Calculated properties

Compound  Space group  measured  Functional  Remark  Result
monoclinic KCuMnCl5  C2/c  -  HSE  -  sizes of the largest moments within atomic spheres (Mn) 4.41 μB; sizes of the largest moments within atomic spheres (Cu) 0.65 μB
rhombohedral Pr7BBr12  R-3  -  HSE  4f moments left out  sizes of the largest moments within atomic spheres (B) 0.12 μB; sizes of the largest moments within atomic spheres (Pr) 0.10 μB
triclinic V2O3F3  P1  -  HSE  -  sizes of the largest moments within atomic spheres (V) 0.71 μB; sizes of the largest moments within atomic spheres (O) 0.11 μB
monoclinic bismuth manganite  C2/c  BiMnO3 (monoclinic perovskite, C2): ordered moment 3.2 μB (for Mn, 20 K, neutron powder diffraction)  HSE  -  sizes of the largest moments within atomic spheres (Mn) 3.39 μB
monoclinic Na2Rh3O6  C2/m  -  HSE  -  sizes of the largest moments within atomic spheres (Rh) 0.36 μB
tetragonal Sr2BiFeO6  I4/m  -  HSE  -  sizes of the largest moments within atomic spheres (Fe) 4.00 μB
triclinic NiCrO3  P-1  -  HSE  -  sizes of the largest moments within atomic spheres (Cr) 1.67 μB; sizes of the largest moments within atomic spheres (Ni) 1.67 μB
orthorhombic BaTm2CuO5  Pnma  -  HSE  4f moments left out  sizes of the largest moments within atomic spheres (Cu) 0.71 μB
rhombohedral Li2SrMnCl6  R3  -  HSE  -  sizes of the largest moments within atomic spheres (Mn) 4.52 μB
MgV2O4  P1  MgV2O4 (tetragonally distorted spinel, I-4m2): ordered moment 0.47 μB (for V, neutron diffraction)  HSE  -  sizes of the largest moments within atomic spheres (V) 1.53 μB
Ag3FeV2O8  C2/c  -  HSE  -  sizes of the largest moments within atomic spheres (Fe) 4.05 μB
triclinic V6O7F5  P1  -  HSE  -  sizes of the largest moments within atomic spheres (V) 1.55 μB